First-principles data

formula & space group & system & functional & remark & result & observed \\
\hline
HfZrN2 & P4/nmm & - & GGA-PBEsol & - & density of states N(E) averaged over approximately E$_{F}$ ± 0.2 eV 0.300 states/eV per atom; Hill shear modulus 166.0 GPa; E$_{Hill}$ 415.0 GPa; c$_{11}$ 485.8 GPa; c$_{12}$ 223.3 GPa; c$_{13}$ 115.8 GPa & - \\
cubic perovskite Rh$_{3}$YB & - & - & r2SCAN meta-GGA & - & density of states N(E) averaged over approximately E$_{F}$ ± 0.2 eV 0.674 states/eV per atom & - \\
TaNbB2 & P-6m2 & on the lattice of TaNbC2 & rSCAN & - & density of states N(E) averaged over approximately E$_{F}$ ± 0.2 eV 0.131 states/eV per atom & - \\
φ-In$_{2}$Ag & - & (001) plane strained biaxially by +0.5% & AM05 & - & density of states N(E) averaged over approximately E$_{F}$ ± 0.2 eV 0.396 states/eV per atom & - \\
fluorite-type Al$_{2}$Cu & No. 225 & - & GGA-PBEsol & - & density of states N(E) averaged over approximately E$_{F}$ ± 0.2 eV 0.276 states/eV per atom; avg. Fermi velocity v$_{F}$ 11.48 10⁵ m/s; Hill shear modulus 60.00 GPa; E$_{Hill}$ 151.5 GPa; c$_{11}$ 174.5 GPa; c$_{12}$ 72.24 GPa & Al2Cu (I4/mcm): shear modulus 41.4 GPa (4.2 K, ultrasonic pulse-echo); Al2Cu (theta phase, I4/mcm): Young's modulus 109.9 GPa (4.2 K, pulse-echo-overlap ultrasound) \\
alpha-Pt$_{2}$Si & - & (001) plane strained biaxially by +0.5% & GGA-PBEsol & - & density of states N(E) averaged over approximately E$_{F}$ ± 0.2 eV 0.262 states/eV per atom; avg. Fermi velocity v$_{F}$ 10.02 10⁵ m/s; orientationally averaged unscreened plasma frequency 7.201 eV; in-plane Drude plasma frequency 6.038 eV; bare c-axis plasma frequency ω$_{p}$,c 9.091 eV; directionally averaged resistivity–mean free path product 10.68 10⁻¹⁶ Ω m² & - \\
cubic ReO$_{3}$ & No. 221 & at p = 10 GPa & GGA-PBE & doubtful & density of states N(E) averaged over approximately E$_{F}$ ± 0.2 eV 0.208 states/eV per atom & - \\
fluorite-type LuH$_{2}$ & No. 225 & - & PBE+D3(BJ) & - & density of states N(E) averaged over approximately E$_{F}$ ± 0.2 eV 0.192 states/eV per atom; avg. Fermi velocity v$_{F}$ 7.216 10⁵ m/s; Hill shear modulus 64.31 GPa; E$_{Hill}$ 158.0 GPa; c$_{11}$ 157.1 GPa; c$_{12}$ 67.07 GPa & - \\
fluorite-type CoSi$_{2}$ & - & at p = 15 GPa & GGA-PBEsol & - & density of states N(E) averaged over approximately E$_{F}$ ± 0.2 eV 0.314 states/eV per atom; avg. Fermi velocity v$_{F}$ 7.900 10⁵ m/s; orientationally averaged unscreened plasma frequency 6.740 eV; directionally averaged resistivity–mean free path product 8.864 10⁻¹⁶ Ω m² & CoSi2 (Fm-3m) at ambient pressure: plasma energy 5.8 eV (optical) \\
HfZr$_{2}$C$_{3}$ & No. 139 & - & DFT-LDA & - & density of states N(E) averaged over approximately E$_{F}$ ± 0.2 eV 0.142 states/eV per atom & - \\
Li3Au & Fm-3m & - & GGA-PBE & - & density of states N(E) averaged over approximately E$_{F}$ ± 0.2 eV 0.330 states/eV per atom; avg. Fermi velocity v$_{F}$ 7.343 10⁵ m/s & - \\
Ta$_{3}$HfC$_{4}$ & No. 123 & at the lattice parameters of HfZr$_{3}$C$_{4}$ & BLYP & - & density of states N(E) averaged over approximately E$_{F}$ ± 0.2 eV 0.380 states/eV per atom & - \\
hcp Cd & - & - & WC & - & density of states N(E) averaged over approximately E$_{F}$ ± 0.2 eV 0.221 states/eV per atom; avg. Fermi velocity v$_{F}$ 14.15 10⁵ m/s & - \\
AlTi$_{2}$B & No. 194 & at the lattice parameters of Ti$_{2}$AlC & BLYP & - & density of states N(E) averaged over approximately E$_{F}$ ± 0.2 eV 0.699 states/eV per atom & - \\
β-AlCo & - & - & GGA-PBEsol & - & density of states N(E) averaged over approximately E$_{F}$ ± 0.2 eV 0.414 states/eV per atom; avg. Fermi velocity v$_{F}$ 3.067 10⁵ m/s; Hill shear modulus 119.0 GPa; E$_{Hill}$ 296.4 GPa; Poisson's ratio (Hill) 0.246; aggregate compressional wave velocity V$_{P}$ 7.459 km s⁻¹ & Young's modulus 300 GPa (B2, 250 K) \\
body-centered cubic Li & - & at p = 2 GPa & r2SCAN meta-GGA & - & density of states N(E) averaged over approximately E$_{F}$ ± 0.2 eV 0.423 states/eV per atom; avg. Fermi velocity v$_{F}$ 9.219 10⁵ m/s; orientationally averaged unscreened plasma frequency 7.259 eV; directionally averaged resistivity–mean free path product 8.879 10⁻¹⁶ Ω m² & Li (Im-3m) at ambient pressure: plasma energy 6.4 eV (by fitting optical data) \\
A15 PtV$_{3}$ & - & - & r2SCAN+rVV10 & - & density of states N(E) averaged over approximately E$_{F}$ ± 0.2 eV 1.312 states/eV per atom & - \\
ZrP & Fm-3m & - & r2SCAN meta-GGA & - & density of states N(E) averaged over approximately E$_{F}$ ± 0.2 eV 0.442 states/eV per atom; avg. Fermi velocity v$_{F}$ 8.313 10⁵ m/s & - \\
Sc$_{2}$BC$_{2}$ & No. 139 & - & WC & - & density of states N(E) averaged over approximately E$_{F}$ ± 0.2 eV 0.368 states/eV per atom & - \\
MoAl & No. 65 & - & GGA-PBEsol & - & density of states N(E) averaged over approximately E$_{F}$ ± 0.2 eV 0.555 states/eV per atom; avg. Fermi velocity v$_{F}$ 6.303 10⁵ m/s; orientationally averaged unscreened plasma frequency 7.024 eV; directionally averaged resistivity–mean free path product 7.402 10⁻¹⁶ Ω m² & - \\
AlB2-type LuB$_{2}$ & - & - & r2SCAN meta-GGA & - & density of states N(E) averaged over approximately E$_{F}$ ± 0.2 eV 0.261 states/eV per atom; avg. Fermi velocity v$_{F}$ 7.273 10⁵ m/s; orientationally averaged unscreened plasma frequency 5.835 eV; in-plane Drude plasma frequency 5.916 eV; bare c-axis plasma frequency ω$_{p}$,c 5.668 eV; directionally averaged resistivity–mean free path product 10.99 10⁻¹⁶ Ω m² & - \\
Al$_{2}$Mo$_{3}$TiC$_{2}$ & No. 156 & - & r2SCAN meta-GGA & - & density of states N(E) averaged over approximately E$_{F}$ ± 0.2 eV 0.356 states/eV per atom; Hill shear modulus 127.4 GPa; E$_{Hill}$ 312.4 GPa; c$_{11}$ 342.7 GPa; c$_{12}$ 86.73 GPa; c$_{13}$ 130.8 GPa & - \\
LiCo2Ge & Fm-3m & - & r2SCAN meta-GGA & - & density of states N(E) averaged over approximately E$_{F}$ ± 0.2 eV 0.405 states/eV per atom; avg. Fermi velocity v$_{F}$ 5.173 10⁵ m/s & - \\
Rb & No. 139 & - & GGA-PBE & - & density of states N(E) averaged over approximately E$_{F}$ ± 0.2 eV 0.887 states/eV per atom; avg. Fermi velocity v$_{F}$ 7.312 10⁵ m/s & - \\